First-principles data

formula  space group  observed  theory  mean atomic volume [Å³ per atom]
MnGe₂O₆  #136  -  r2SCAN+U  9.3
NaBiO2  C2/c  volume 15.60 Å³/atom (diffraction)  r2SCAN meta-GGA  15.5
β-B₂O₃  -  B2O3 (P3121): volume 9.05 Å³/atom (diffraction)  r2SCAN meta-GGA  7.5
CdCON2H4Cl2  P-1  volume 13.31 Å³/atom (diffraction)  r2SCAN+rVV10  12.8
Na₃BN₂  #14  volume 13.87 Å³/atom (diffraction)  r2SCAN meta-GGA  13.6
YNi4P2  P42/mnm  -  r2SCAN meta-GGA  12.7
CuPtPS₂  #36  -  r2SCAN meta-GGA  16.6
Li2O  Fm-3m  volume 8.26 Å³/atom (diffraction)  r2SCAN meta-GGA  8.0
YAuSe₂  #31  -  r2SCAN+rVV10  24.9
CaB₂C₆  #42  -  r2SCAN meta-GGA  11.4
AgPF₆  #225  -  r2SCAN meta-GGA  16.9
LuCrO₄  #98  LuCrO4 (I41/amd): volume 12.76 Å³/atom (diffraction)  r2SCAN+U  12.6
Ti₂Si₂O₇  #12  -  r2SCAN+U  11.1
YbMgNiH4  P213  -  r2SCAN meta-GGA  10.3
Cr2TeO6  P42/mnm  volume 10.35 Å³/atom (diffraction)  r2SCAN+U  10.4
Sr₂NiN₂  #139  -  r2SCAN meta-GGA  18.1